## EuAg2GaGe in I4mm
HSE06 results
formation energy per atom: -0.35 eV per atom

## orthorhombic WSnO4
HSE06 results
remark: without LO-TO splitting
highest Γ-point phonon frequency: 1000 1/cm
measured: highest zone-centre phonon = 778 cm⁻¹ (powder, micro-Raman spectroscopy)

## ordered Al2Se2.5S0.5 in P1, no. 1
LDA results
remark: doubtful: it includes the strain energy of another functional's geometry
Al2Se3–Al2S3 mixing energy (Cc endmembers as reference): 4.779 meV/atom

## TaMoSiC3 in P3m1, no. 156
r²SCAN results
remark: without LO-TO splitting
highest Γ-point phonon frequency: 739 1/cm

## CuZn2Ga in Pmm2, no. 25
HSE06 results
density of states within about 0.2 eV of the Fermi energy: 0.199 states/eV per atom
Fermi-surface average of v_F: 11.16 10⁵ m/s

## Al3SbTe2 in C2/m, no. 12
r²SCAN results
density of states within about 0.4 eV of the Fermi energy: 0.272 states/eV per atom

## In2GaSbAs2 in Imm2
PBEsol results
average volume per atom: 28.2 Å^3/atom

## Cs3Au3P2 in R-3m, +2.25% uniaxial strain along [11-20]
rev-vdW-DF2 results
frequency of the lowest Γ-point optical mode (negative values denote imaginary frequencies): 33.47 1/cm